Mn₂ScCaGe₂ (space group P3̄m1, trigonal), parallel spin alignment
functional: r²SCAN
mean atomic volume: 19.6 Å³/atom

Ag₃K₂FrSb₂ (space group R3̄m, rhombohedral)
functional: PET-MAD-S 1.6 (machine-learned potential)
mean atomic volume: 33.8 Å³/atom

Ni₆PdMn₂ (space group C2/m, monoclinic)
functional: GGA-PBEsol
mean atomic volume: 11.3 Å³/atom

Na2O (space group P-3m1)
functional: r²SCAN
mean atomic volume: 18.5 Å³/atom
lab value: Na2O (Fm-3m): volume = 14.25 Å³/atom (diffraction)

NiSrSO₆ (space group P312, trigonal), +1% equibiaxial strain in (0001)
functional: PET-OMAD-S (machine-learned potential)
mean atomic volume: 11.5 Å³/atom

Ga₄InAlAu₂La₂ (space group Pmm2, orthorhombic)
functional: HISS+SOC
mean atomic volume: 21.1 Å³/atom

Cd₅OTe₄ (space group I4̄m2, tetragonal), uniaxially strained by -3.6% along [001]
functional: GGA-PBEsol
mean atomic volume: 29.0 Å³/atom

Ti2Zr2O (space group P4/mmm), +1.6% biaxial strain in the (110) plane
functional: MACE-MPA-0 (machine-learned potential)
mean atomic volume: 17.0 Å³/atom